## Ba2CaSe3 (P-3m1)
r2SCAN results
volume: 33 Å³ per atom

## Ru3Sb2 (P-3m1)
MS0 results
volume: 18 Å³ per atom

## MoPbO2 (C2/m)
r2SCAN+rVV10 results
volume: 16 Å³ per atom

## LiInCu4 (F-43m)
PET-OMAD-S (machine-learned potential) results
volume: 14 Å³ per atom

## K2PbI4 (C2/m)
HSE06 results
volume: 45 Å³ per atom

## Cd6Se2Te3S (C2)
r2SCAN results
volume: 26 Å³ per atom

## InHBr (Immm)
PBEsol results
volume: 26 Å³ per atom

## TaNiCu4 (F-43m)
EAM (force field) results
volume: 13 Å³ per atom

## Nb4Cr (I4/m)
r2SCAN results
volume: 17 Å³ per atom

## Li3ClI2 (Imm2), -1.5% (001) biaxial strain
r2SCAN results
volume: 28 Å³ per atom

## InAl3AsSb3 (P3m1)
HSE06 results
volume: 29 Å³ per atom

## Ru2Ge (P-62m)
OFR2 results
volume: 14 Å³ per atom

## CsPbTlCl6 (P312)
PBEsol results
volume: 37 Å³ per atom

## ordered Sn0.25Ge0.75Pb2 (P3m1)
HISS+SOC results
volume: 35 Å³ per atom

## ZrSSe (P3m1), under 4.5 GPa
GFN1-xTB (tight binding) results
remark: doubtful: it relaxed to a cell whose proportions differ from the given one's by over 8%
volume: 21 Å³ per atom

## Mo4Si2CN (P-3m1)
PET-OMat-S (machine-learned potential) results
volume: 13 Å³ per atom

## AgCuIn2S2Te2 (C2)
HSE06 results
volume: 27 Å³ per atom

## Zr2AgGa (P4/mmm)
PBEsol results
volume: 19 Å³ per atom

## Be2AgGaSe4 (I-42m)
MACE-MPA-0+D3(BJ) (machine-learned potential) results
volume: 20 Å³ per atom

## ScAsSSe3 (P1)
AM05 results
volume: 26 Å³ per atom

## SrCoF6 (R-3m), +2.25% strain applied along the [1-100] axis
PET-OMat-S (machine-learned potential) results
volume: 13 Å³ per atom

## Sc2ZrIn (P4/mmm)
MS-B86bl results
volume: 23 Å³ per atom

## Cs3TaS2Se2 (Fmm2)
PBEsol results
volume: 38 Å³ per atom

## yuanjiangite (AuSn)
SG4 results
volume: 22 Å³ per atom
measured: volume 22.35 Å³/atom (diffraction)

## Ba2SrSb2 (P-3m1)
LDA results
volume: 40 Å³ per atom

## Zr2PdSb3 (P-4m2)
PBEsol results
volume: 22 Å³ per atom

## BaLaAu2Sn2 (P-3m1)
r2SCAN results
volume: 29 Å³ per atom

## NiGe (P4/nmm)
LDA results
volume: 13 Å³ per atom
measured: NiGe (Pnma): volume 13.40 Å³/atom (diffraction)

## Sb2Al3P5 (I-4m2), under 3 GPa
HISS results
volume: 22 Å³ per atom

## MgLaMn2Al (I-4m2)
r2SCAN results
remark: doubtful: it relaxed to a cell whose proportions differ from the given one's by over 8%
volume: 22 Å³ per atom

## In2Si2O7 (C2/m)
PBEsol results
volume: 12 Å³ per atom
measured: volume 11.89 Å³/atom (300 K, diffraction)

## hexagonal Y2O3 (P-3m1)
LDA results
volume: 13 Å³ per atom
measured: Y2O3 (Ia-3): volume 14.91 Å³/atom (diffraction)